{"formula": "O4S2Sn2TiZr", "sg": "I4mm, no. 107", "xc": "MACE-MPA-0 (machine-learned potential)", "B0 [GPa]": 83}
{"formula": "AlCaLaO4", "sg": "I4mm, no. 107", "xc": "GGA-PBEsol", "B0 [GPa]": 168}
{"formula": "AlInO3", "sg": "P63/mmc, no. 194", "xc": "GGA-PBE", "B0 [GPa]": 183}
{"formula": "GaN2Sc", "sg": "P3m1, no. 156", "xc": "PET-MAD-S 1.6 (machine-learned potential)", "B0 [GPa]": 154}
{"formula": "TiW2NbO8", "sg": "Pmmm", "xc": "GGA-PBE", "B0 [GPa]": 249}
{"formula": "Ga3In3N4Sb2", "sg": "Cm, no. 8", "xc": "PET-MAD-S 1.6+D3(BJ) (machine-learned potential)", "B0 [GPa]": 90}
{"formula": "Ta2NbN3", "sg": "P-6", "xc": "SevenNet-l3i5 (machine-learned potential)", "B0 [GPa]": 266}
{"formula": "Al4As3P", "sg": "I-42m, no. 121", "xc": "GGA-PBE", "B0 [GPa]": 71}
{"formula": "fcc Co", "xc": "GGA-PBE", "B0 [GPa]": 211, "observed": "bulk modulus = 182 GPa (300 K)"}
{"formula": "CdNiO4Zn2", "sg": "Amm2, no. 38", "xc": "PET-OMat-S (machine-learned potential)", "B0 [GPa]": 103}
{"formula": "Sr2ZrSnO6", "sg": "Amm2", "xc": "rigid-ion Morse (force field)", "remark": "doubtful", "B0 [GPa]": 168}
{"formula": "hcp Zn", "sg": "P63/mmc, no. 194", "xc": "vdW-DF2", "B0 [GPa]": 58, "observed": "bulk modulus = 68.3 GPa (single crystal, 295 K)"}